Simulation summary

- TiTaNbMo6 (space group P312, trigonal), under biaxial strain of +0.75% in the (0001) plane: MACE-MPA-0 (machine-learned potential) energy relative to the unstrained cell 1.754 meV/atom, mean in-plane stress, positive in tension 2.302 GPa
- B8P6SbAs (space group Amm2, orthorhombic), under uniaxial strain of -2.4% in the [001] direction: TM hole mass (harmonic mean over directions) 0.359 m_e
- teepleite (Na2H4BO4Cl): GW (G0W0@r2SCAN) calculated band gap 8.01 eV
- Ba4Ga6O12S (space group I-43m, cubic): DFT-r2SCAN volume 20.1 Å³/atom
- CoNi4 (space group I4/m): EAM (force field) volume 10.9 Å³/atom
- GeS2 (space group I-42d, tetragonal), ε_biax = +2% in the (100) plane, all other strains zero: DFT-HSE06 mean distance to the nearest neighbour 2.232 Å, shortest distance from Ge to its first shell of neighbours 2.231 Å, longest distance from Ge to its first shell of neighbours 2.235 Å
- OsAl2B2 (space group P4/mbm, tetragonal): MGGAC density of states within about 0.2 eV of the Fermi level 0.185 states/eV per atom
- BaSr2Ti3O9 (space group P4/mmm, tetragonal): DFT-HSE06 calculated band gap 3.18 eV
- HfTiO4 (space group P-42_1m, tetragonal), under biaxial strain of +1.6% in the (001) plane: PET-MAD-S 1.6 (machine-learned potential) energy relative to the unstrained cell 6.432 meV/atom, mean in-plane stress, positive in tension 5.478 GPa
- Ge3P4 (space group P-43m): DFT-PBEsol shear modulus (Hill average) 43.42 GPa, Young's modulus (Hill average) 105.0 GPa, elastic constant C11 104.5 GPa, elastic constant C12 37.96 GPa, elastic constant C44 51.90 GPa, Poisson's ratio (Hill average) 0.209
- GeBiSbTe4 (space group Cm, monoclinic), under biaxial strain of -1.2% in the (100) plane: r2SCAN+rVV10 volume 32.0 Å³/atom
- Ga6TeSSe (space group Cm, monoclinic): DFT-PBEsol density of states within about 0.2 eV of the Fermi level 0.301 states/eV per atom
- PbSn2ZnS4 (space group P2/m, monoclinic): PET-OMAD-S (machine-learned potential) (remark: without LO-TO splitting) highest zone-center phonon frequency 247 cm-1
- cubic KTaO3: DFT-r2SCAN volume 12.8 Å³/atom; vs lab value: volume 12.69 Å³/atom (298 K, diffraction)
- ZrIr7 (space group Fm-3m): DFT-r2SCAN density 20.05 g/cm³, mean distance to the nearest neighbour 2.760 Å, lattice constant a 7.807 Å, mean distance from the Zr site to its 12 nearest neighbours 2.760 Å
- BaSrNi2Zn2Ge4 (space group C222, orthorhombic), 8 GPa: DFT-PBEsol volume 17.3 Å³/atom